Task: estimate the LAK result for Zr3AlC [Pm-3m] (+1% biaxial strain in the (001) plane, other dimensions held).
Answer: computed energy band gap 0.00 eV

Q: What does PBEsol give for CdHgZn2S4 [P1]?
A: The computed energy band gap is 0.89 eV.

Q: What does SevenNet-0 (machine-learned potential) give for Zr2VN3 [Immm] (-0.5% uniaxial strain along [100])?
A: The E_strain is 0.210 meV atom⁻¹ and the uniaxial stress (tension positive) is -1.179 GPa.

Q: What does HSE06 give for Ag2In5 [C2/m]?
A: The density of states within about 0.2 eV of the Fermi energy is 0.343 states/eV per atom.

Q: What does r2SCAN give for ScRhGaAl4 [P4/mmm]?
A: The ΔH_f is -0.69 eV atom⁻¹.

Q: What does HSE06 give for Cs2Ca2PAs [P4mm]?
A: The mass density is 3.452 g/cm^3, the nearest-neighbor distance averaged over all atoms is 3.195 Å, the lattice parameter a is 5.143 Å, the lattice constant c is 8.215 Å and the mean distance between the calcium site and the 4 closest atoms is 2.945 Å.

Task: estimate the HSE06 result for BaCa5O6 [C2/m] (+3% biaxial strain in the (001) plane).
Answer: computed energy band gap 4.81 eV

Task: estimate the r2SCAN result for ZrFeCo4 [F-43m].
Answer: ΔH_f -0.17 eV atom⁻¹

Task: estimate the HSE06 result for Ge3Hg3Se5Te [C2/m].
Answer: computed energy band gap 0.00 eV

Task: estimate the HSE06 result for La2Cu2AlGa5 [Amm2] (+2.4% uniaxial strain along [001], other dimensions held).
Answer: computed energy band gap 0.00 eV

Task: estimate the r2SCAN result for In2AlP2As [P3m1] (-0.8% biaxial strain in the (0001) plane).
Answer: computed minimum direct band gap 1.064 eV

Task: estimate the LDA (VWN) result for manganese monoselenide [P-3m1] (-2% biaxial strain in the (0001) plane).
Answer: computed minimum direct band gap 0.868 eV
Measurements on MnSe (F-43m) find a band gap of 3.4 eV (film).

Q: What does PET-OMat-S (machine-learned potential) give for RhNi3Ag2 [Amm2]?
A: The ΔH_f is 0.24 eV atom⁻¹.

Task: estimate the r2SCAN result for D022 NbPd3 [I4/mmm] (+3% biaxial strain in the (110) plane).
Answer: lattice parameter a 3.925 Å, lattice constant c 8.269 Å, mass density 10.76 g/cm^3, nearest-neighbor distance averaged over all atoms 2.704 Å, shortest center-to-vertex distance in the Nb coordination polyhedron 2.704 Å and distance from niobium to the furthest atom in its first coordination sphere 2.850 Å
In experiments on unstrained NbPd3 (I4/mmm), a = 3.87, c = 7.96 Å (diffraction).

Task: estimate the LDA result for BrI [Cmcm] (started as Cmc21) (remark: doubtful: it includes the strain energy of another functional's geometry).
Answer: relative energy vs. the Cmcm polymorph -0.19 meV atom⁻¹

Task: estimate the rev-vdW-DF2 result for Ta4MoIr3 [I4/mmm].
Answer: density of states within about 0.2 eV of the Fermi energy 0.911 states/eV per atom

Task: estimate the HSE06+D3(BJ) result for C7H4Br2Se [P21/m] (remark: doubtful).
Answer: directional harmonic mean hole mass ⟨1/m_h*⟩⁻¹ 3.203 m_e

Task: estimate the AM05 result for TaRuCoAl [Pmmm] (on the lattice of TaRuCoCu).
Answer: magnetic moment 0.00 μB per atom

Q: What does LDA (VWN) give for ScRhAuSn [I-4m2]?
A: The density of states within about 0.2 eV of the Fermi energy is 0.623 states/eV per atom and the ⟨v_F⟩ is 3.592 10⁵ m/s.

Q: What does PET-MAD-S 1.6+D3(BJ) (machine-learned potential) give for hafnium(IV) chloride [P2/c] (-1% biaxial strain in the (001) plane)?
A: The cell volume per atom is 26.8 Å³ per atom.
In experiments on unstrained HfCl4 (P2/c), the volume is 27.35 Å³/atom (diffraction).

Q: What does PBEsol give for NbVO4 [Pmn21]?
A: The lowest zone-center optical phonon frequency (negative if imaginary) is 38.27 cm^-1.

Q: What does r2SCAN give for MnZnGa4O8 [F-43m] (-2% biaxial strain in the (111) plane)?
A: The cell volume per atom is 10.3 Å³ per atom.

Q: What does vdW-DF3-opt2 give for B2 CoGa (at 15 GPa)?
A: The cell volume per atom is 10.8 Å³ per atom.
When CoGa (Pm-3m) at ambient pressure is measured, the volume is 11.92 Å³/atom (diffraction).

Task: estimate the TM result for PbGeTe6 [P4/mmm] (+1.6% biaxial strain in the (110) plane).
Answer: density of states within about 0.2 eV of the Fermi energy 0.404 states/eV per atom